At the HSEsol level, cubic double perovskite NiO$_6$Sr$_2$W shows a net magnetic moment μ of 0.20 μ_B/atom.
Experimentally, MnNi3 (Pm-3m) has a saturation moment per atom of 1.015 μB (ordered, annealed 3 weeks at 470 C, extrapolated to infinite field and 0 K, specific magnetization). At the GGA-PBEsol level, MnNi$_3$ (P6$_3$/mmc) shows a net magnetic moment μ of 1.12 μ_B/atom.
At the GGA-PBEsol level, Co$_2$Cu$_3$Mo$_3$ (R32) (on the lattice of Mo3Rh2Cu3) shows a net magnetic moment μ of 0.07 μ_B/atom.
At the BEEF-vdW level, C$_{30}$H$_{16}$N$_9$ (P$\bar{1}$) (at 1 GPa) shows a net magnetic moment μ of 0.02 μ_B/atom.
According to SCAN+rVV10, Ti4CoCu (P4/mmm) (+1% biaxial strain in the (110) plane, other dimensions held) has a net magnetic moment μ of 0.13 μ_B/atom.
At the GGA-PBEsol level, CoCu$_3$In$_4$ (P4/mmm) shows a net magnetic moment μ of 0.08 μ_B/atom.
According to r²SCAN, Mn$_2$SeTe (Pmmn) (on the lattice of Cd2SeTe) has a net magnetic moment μ of 2.50 μ_B/atom.
According to r²SCAN, NbCo2 (P63/mmc) has a net magnetic moment μ of 0.92 μ_B/atom.
At the GGA-PBEsol level, CrFeB2 (Cmcm) shows a net magnetic moment μ of 0.40 μ_B/atom.
At the r²SCAN level, Co$_3$Hf$_2$Zn (P$\bar{3}$m1) shows a net magnetic moment μ of 0.19 μ_B/atom.
At the r²SCAN level, Co$_4$NiPd (P3m1) shows a net magnetic moment μ of 1.41 μ_B/atom.
At the r²SCAN level, BiGd$_4$N$_4$Sb (P4/mmm) (on the lattice of Gd4BiSbO4) shows a net magnetic moment μ of 2.47 μ_B/atom.
At the r²SCAN level, Ni9AuSn2 (P4/mmm) (on the lattice of Ni9InSn2) shows a net magnetic moment μ of 0.21 μ_B/atom.
At the r²SCAN level, Ni2GeO4 (Fd-3m) (at 2.5 GPa) shows a net magnetic moment μ of 0.57 μ_B/atom.
According to mBEEF, GaMn$_4$Pb$_3$ (R3) has a net magnetic moment μ of 1.98 μ_B/atom.
According to r²SCAN, CoFe$_3$Mn$_3$Pt (P4mm) (+1.5% biaxial strain in the (001) plane, other dimensions held) has a net magnetic moment μ of 2.51 μ_B/atom.
At the GGA-PBEsol level, CuAu-I-type MnPt shows a net magnetic moment μ of 0.00 μ_B/atom.
According to GGA-PBEsol, CoGeIrSc (F$\bar{4}$3m) (at 10 GPa) has a net magnetic moment μ of 0.25 μ_B/atom.
As measured, unstrained BMn (Cmcm) has a saturation moment per atom of 0.77 μB (10 K, vibrating-sample magnetometry). According to vdW-DF2, BMn (Cmcm) (+0.8% biaxial strain in the (010) plane) has a net magnetic moment μ of 0.76 μ_B/atom.
According to GGA-PBEsol, CoCuNdP$_2$ (I$\bar{4}$m2) has a net magnetic moment μ of 0.63 μ_B/atom.
According to MVS, ClEuH (P4/nmm) (+0.5% uniaxial strain along [110]) has a net magnetic moment μ of 2.33 μ_B/atom.
At the r²SCAN level, MnS$_6$Y$_2$Zr (R3) (+1.6% biaxial strain in the (10-10) plane) shows a net magnetic moment μ of 0.50 μ_B/atom.
According to MGGAC, H2VO3 (C2/c) (spins alternating (001) planes) has a net magnetic moment μ of 0.00 μ_B/atom.
According to HSE12s, TaNbCo4 (P-3m1) (P-3m1 order with 62% unlike pairs) has a net magnetic moment μ of 1.60 μ_B/atom.